First-principles data

According to PET-MAD-S 1.6 (machine-learned potential), AgAlO2 [P63/mmc] has a volume of 11.0 Å³ per atom. In experiments on it, the volume is 11.09 Å³/atom (diffraction).

According to r²SCANh, Rb(Cs) in monoclinic CsKMgPb [P2_1/m] (25% Rb) has a calculated widest gap near the Fermi level of 0.564 eV and a calculated gap between filled and empty levels of 0.564 eV.

According to r²SCAN+D3(BJ), the monoclinic CdZn3Se2Te2(010) surface [Cm] (10.5 Å film) has a surface energy of 0.41 J/m².

At the mBEEF level, the (100) surface of SrRuAgP [P4/nmm] (6.0 Å film) shows a work function of 3.78 eV.

According to HSE06, Mg(Si) in orthorhombic PtSi [Pnma] (1 in 16) has a density of states within about 0.4 eV of the Fermi level of 0.183 states/eV per atom.

According to r2SCAN, tetragonal LaFeSnN [P4/nmm] has a density of states within about 0.4 eV of the Fermi level of 0.306 states/eV per atom, a spin polarisation near the Fermi level of -8.74 % and a largest spin moment on one atom of 2.600 μB.

According to sX-LDA, AuCu3-type YTl3 [Pm-3m] has a calculated band gap of 0.00 eV. Experimentally, it has a band gap of 0 eV (L1_2, a metal, no gap).

At the HISS level, Br(O) (site 4 of 8) in monoclinic SiO2 [C2/m] (1 in 24) shows a calculated gap between filled and empty levels of 2.780 eV, a net spin moment of the cell of 1 μB and a largest spin moment on one atom of 0.276 μB.

At the OFR2 level, In(Sn) in orthorhombic Ti5Ga2Sn [Fmmm] (1 in 4) shows a density of states within about 0.4 eV of the Fermi level of 1.242 states/eV per atom.

According to rev-vdW-DF2, triclinic HfTiSnS6 [P1] (remark: doubtful) has a hole mass (harmonic mean over directions) of 0.868 m_e.

At the LDA level, v(Y) (q = 0) (6-fold site) in rhombohedral Y8Si3Te3Se [R-3m] (30-atom cell) shows a density of states within about 0.4 eV of the Fermi level of 0.508 states/eV per atom.

At the HSE06 level, monoclinic Fe5Mn2Ni5 [C2/m] shows a calculated band gap of 0.00 eV.

According to r²SCAN+D3(BJ), Sb(Mo) (site 1 of 2) in monoclinic TaWMo2Se8 [Cm] (1 in 4) has a substitution energy of 4.45 eV.

According to PET-MAD-S 1.6 (machine-learned potential), monoclinic In2Al3As5 [Cm] has a shear modulus (Hill average) of 33.75 GPa, a Young's modulus (Hill average) of 85.88 GPa, a Poisson's ratio (Hill average) of 0.272, a Vickers hardness (empirical estimate) of 5.096 GPa, a longitudinal speed of sound in a polycrystal of 4.864 km/s and a transverse speed of sound in a polycrystal of 2.721 km/s.

According to r2SCAN, Ni5GeS2 [I4/mmm] (remark: doubtful: it includes the strain energy of another functional's geometry) has a formation energy of -0.38 eV per atom.

At the HSE12 level, Cu substituting for Ag in LaRhAgGa2 [Cmme] (1 in 6) shows a density of states within about 0.4 eV of the Fermi level of 0.387 states/eV per atom.

At the vdW-DF3-opt1 level, the orthorhombic Pt2B(010) surface [Pnnm] (5.6 Å film) shows a work function of 5.33 eV.

According to HSE06, Bi(Te) (site 3 of 6) in rhombohedral Cd4Zn3SeTe6 [R3m] (1 in 18) (remark: doubtful: a missing or small moment may come from starting with too little spin, or none) has a net spin moment of the cell of 0.000 μB and a largest spin moment on one atom of 0.000 μB.

At the PBEsol level, trigonal AlSiS3 [P-31m] shows an elastic Debye temperature of 507.1 K.

According to r2SCAN, Hf2Pt2AlSb [I-42d] has a formation energy of -1.12 eV per atom.

According to PBEsol, monoclinic GaAl3P2Sb2 [Cm] (remark: doubtful: two programs disagree under PBEsol) has a mean electron effective mass of 0.17 electron masses.

According to PBEsol, rhombohedral KSmTe2 [R-3m] has a density of states within about 0.4 eV of the Fermi level of 2.037 states/eV per atom, a spin polarisation near the Fermi level of 89.06 % and a largest spin moment on one atom of 5.282 μB.

According to PBEsol, the (100) surface of LaFe2PN [Cmcm] (3.7 Å film) has a density of states within about 0.2 eV of the Fermi level of 0.804 states/eV per atom.

According to LDA, tetragonal Ti6VCrMn8 [I4/mmm] (remark: doubtful: it includes the strain energy of another functional's geometry) has a formation energy of -0.29 eV per atom.

According to LDA, Cs2KMoBr3Cl3 [Fmm2] has a volume of 30.1 Å³ per atom.

According to PET-OMat-S (machine-learned potential), the (100) surface of LiInS2 [Pna21] (10.3 Å film) has a surface energy of 0.47 J/m².

According to PBEsol, Na(Ti) in rhombohedral BaTiO3 (1 in 7) has a net spin moment of the cell of 2.999 μB and a largest spin moment on one atom of 0.153 μB.

At the r²SCAN+D3(BJ) level, a neutral I vacancy (site 3 of 4) in ZrI4 [C2/c] (40-atom cell) shows a mean outward shift of the defect site's first shell of neighbours of 0.387 Å and a largest shift of a host atom of 0.506 Å.

According to LDA, orthorhombic Mg2ZnS2Se [Cmc2_1] has a formation energy of -1.22 eV per atom.

According to MS-B86bl, cubic RhCoAl2 [Fm-3m] (remark: doubtful: it includes the strain energy of another functional's geometry) has a formation energy of -0.88 eV per atom.

At the PBEsol level, v(Au) (q = 0) in monoclinic Pd6Au2Ag [C2/m] (36-atom cell) shows a density of states within about 0.4 eV of the Fermi level of 1.282 states/eV per atom.

At the OFR2 level, H(i) (q = 0) in tetragonal AgAl5 [P4/mmm] (24-atom cell) (remark: doubtful) shows a density of states within about 0.4 eV of the Fermi level of 0.337 states/eV per atom.